Computed values

Task: estimate the r2SCAN+rVV10 result for ordered Ba0.5Ca0.5Cl2 (P2/c).
Answer: bulk modulus B 30 GPa

Task: estimate the an optimally tuned hybrid (PBE-based, with a spin-orbit correction) result for K2Zn2O3 (P21/c).
Answer: calculated smallest vertical gap minus fundamental gap at the optimally tuned hybrid level 0.00 eV

Q: What does r²SCAN give for Ba5Ga4Se10 (010) (C2)?
A: The surface energy σ is 0.36 J m⁻².

Q: What does DD-r2SCANH with spin-orbit coupling give for In2SeS2 (I41md)?
A: The calculated electronic band gap is 3.35 eV.

Q: What does HSE06 give for Ba3SnO4 (Pmn21)?
A: The calculated electronic band gap is 2.90 eV.

Task: estimate the r²SCAN result for C40 TaSi2 (0001).
Answer: work function φ 4.21 eV
Experimentally, TaSi2 (P6422) has a work function of 4.75 eV.

Q: What does r²SCAN give for ordered Hf2.5Zr1.5N (C2/m)?
A: The heat of formation is -0.84 eV per atom.

Task: estimate the r²SCAN result for TiRuGa (I4mm) (spin-restricted).
Answer: heat of formation -0.57 eV per atom

Task: estimate the HSE06 with spin-orbit coupling where it matters result for HfSnO4 (P2/c) (carriers: electrons).
Answer: CBM effective mass 0.48 m₀

Task: estimate the PBEsol result for Ti6ZnSb (201) (Pm-3).
Answer: surface energy σ 1.95 J m⁻²

Task: estimate the rev-vdW-DF2 result for 1T-PtS2 (P-3m1).
Answer: volume 18.2 Å³/atom
In experiments on it, the volume is 18.26 Å³/atom (diffraction).

Task: estimate the an optimally tuned hybrid with spin-orbit coupling result for stannite CuZn2InS4 (I-42m).
Answer: calculated electronic band gap 2.40 eV

Task: estimate the r²SCAN result for Tb2Ta3Si4 (P21/c).
Answer: mean energy for a set of vacant lattice sites 2.83 eV

Q: What does r²SCAN give for NiZn4 (110) (I4/m) (spin-restricted)?
A: The surface energy σ is 1.28 J m⁻².

Q: What does r²SCAN give for LaNi2As2 (001) (P4/nmm)?
A: The r2SCAN-calculated adsorption energy E_ads for COOH is -1.81 eV, the r2SCAN-calculated adsorption energy E_ads for HCOO is -3.57 eV and the r²SCAN relative adsorption energy ΔΔE_ads(COOH − HCOO) is 1.759 eV.

Task: estimate the r²SCAN result for BiSc15Ta16O64 (C2).
Answer: heat of formation -3.41 eV per atom

Q: What does r²SCAN give for Mo3B (Cmcm)?
A: The bulk modulus B is 287 GPa.

Task: estimate the r2SCAN+U result for YMoF6 (R-3).
Answer: volume 17.9 Å³/atom

Q: What does r2SCAN+rVV10 give for the (10-11) surface of LiSrP (P63/mmc)?
A: The surface energy σ is 0.86 J m⁻².

Q: What does RPBE give for alpha-Pt2Si (112)?
A: The surface energy σ is 1.17 J m⁻².

Q: What does r2SCAN+rVV10 give for WB26N27 (Cm)?
A: The volume is 9.0 Å³/atom.

Task: estimate the r²SCAN result for the (101) surface of Pd4Cu3Si (I4/mmm).
Answer: surface energy σ 1.63 J m⁻²

Q: What does r²SCAN give for Eu2CoAl4Si2 (I4/mmm)?
A: The volume is 19.0 Å³/atom.

Q: What does r2SCAN+rVV10 give for HgIn2Se3 (Pmma)?
A: The volume is 31.1 Å³/atom.

Q: What does r²SCAN give for La2IrGe (P21/m)?
A: The modulus of elasticity in shear is 15 GPa and the modulus of elasticity in tension is 43 GPa.

Task: estimate the r²SCAN result for NbIr (Pmma).
Answer: net spin moment 0.00 μB per atom

Task: estimate the r²SCAN result for V8C6Se (Immm) (spin-restricted).
Answer: D_calc 5.90 g cm⁻³, cohesive energy of the solid 6.09 eV per atom and N(E_F) 0.478 per eV per atom

Q: What does PBEsol give for ScHf3N (Pmn21)?
A: The D_calc is 10.89 g cm⁻³, the decomposition energy (negative if stable) is 50 meV atom⁻¹ and the N(E_F) is 0.67 per eV per atom.

Task: estimate the r²SCAN result for MnCoB3 (131) (Cmcm) (remark: on (131), next to B and Co).
Answer: energy of dissociatively adsorbed H2 with adjacent fragments, using the r²SCAN functional -0.98 eV

Task: estimate the r²SCAN result for LaNi2Al3 (Cmcm).
Answer: modulus of elasticity in shear 62 GPa and modulus of elasticity in tension 155 GPa

Q: What does the study of adsorption in BEEF-vdW (on RPBE's structures) give for Mg3InN (100) (Pm-3m)?
A: The BEEF-vdW error estimate for E_ads(Cl) is 0.29 eV.

Task: estimate the r²SCAN result for Nb3SnC (001) (Cmcm).
Answer: surface energy σ 2.07 J m⁻²